Within DFT-PBEsol, Ca4ZnCdAs4 (Cm) is found to have a cell volume per atom of 23.8 Å³/atom.
Within MACE-MPA-0 (machine-learned potential), HfPtSi (Imm2) is found to have a cell volume per atom of 16.8 Å³/atom. In experiments on HfPtSi (Pnma), the volume is 15.91 Å³/atom (diffraction).